Simulation summary

## orthorhombic Cs4Au2AsP [#38], [100] axis strained uniaxially by -2.4%
LDA results
calculated smallest direct gap: 0.733 eV

## cubic PdTe [#225]
r²SCAN results
density of states within about 0.2 eV of the Fermi level: 0.573 states/eV per atom
mean Fermi velocity: 10.06 10⁵ m/s
shear modulus (Hill average): 26.06 GPa
Young's modulus (Hill average): 72.09 GPa
energy relative to the P63/mmc structure: 63.52 meV/atom
Poisson's ratio (Hill average): 0.383

## trigonal CsMoSO6 [#149]
HSE06 results
magnetic moment: 0.11 μB per atom

## tetragonal ScCoC [#131], (110)-layered antiferromagnetic order
PBEsol results
density: 5.104 g/cm³
mean distance to the nearest neighbour: 1.952 Å

## rhombohedral AuSbO2 [#166], biaxial ε∥ = -2%, (0001) plane
PBEsol results
volume: 16.7 Å³ per atom

## rhombohedral SnSc6Te10 [#166]
rVV10 results
remark: doubtful: the gap is so narrow that the bands may be inverted
electron effective mass: 0.77 electron masses

## SrCaMg4Al4N8 [P1], +2.25% biaxial strain in the (001) plane
LDA results
calculated band gap: 2.25 eV

## hexagonal Sc3Cu2Ag3 [#189]
PBEsol results
lowest optical phonon at the zone centre (negative if imaginary): 84.16 cm⁻¹

## monoclinic BaCuMnTe3 [#11]
vdW-DF results
remark: doubtful: it includes the strain energy of another functional's geometry
formation energy: -0.64 eV per atom

## tetragonal CoNi6Sb [#123]
GAM results
density of states within about 0.2 eV of the Fermi level: 1.284 states/eV per atom
spin polarisation near the Fermi level: -75.03 %
largest spin moment on one atom: 2.055 μB

## α-B2O3, P3121 starting geometry
MACE-MPA-0 (machine-learned potential) results
volume: 10.2 Å³ per atom
measured: volume = 9.05 Å³/atom (diffraction)

## tetragonal Li2CdSiTe4 [#121], [001] axis strained uniaxially by -1.5%
HSE06 results
mean transverse strain: 0.449 %

## trigonal NbTiMoS6 [#156], biaxial ε∥ = +1%, (0001) plane
optB86b-vdW results
remark: doubtful: the average over energy may be far from the value at the Fermi level itself, and can even change the other way
density of states within about 0.2 eV of the Fermi level: 0.504 states/eV per atom

## triclinic BiNbO4, biaxial ε∥ = -0.5%, (010) plane
r²SCAN results
volume: 13.6 Å³ per atom
measured: unstrained BiNbO4 (P-1): volume = 13.55 Å³/atom (diffraction)

## orthorhombic MnCuSn [#62]
PBEsol results
density of states within about 0.4 eV of the Fermi level: 0.624 states/eV per atom
spin polarisation near the Fermi level: -46.48 %
shear modulus (Hill average): 36.72 GPa
Young's modulus (Hill average): 98.59 GPa
highest zone-centre vibration of the computed cell: 240.6 cm⁻¹
largest spin moment on one atom: 3.209 μB

## HfIn2F8 [C2/m]
HSE06 results
remark: doubtful
electron effective mass: 0.90 electron masses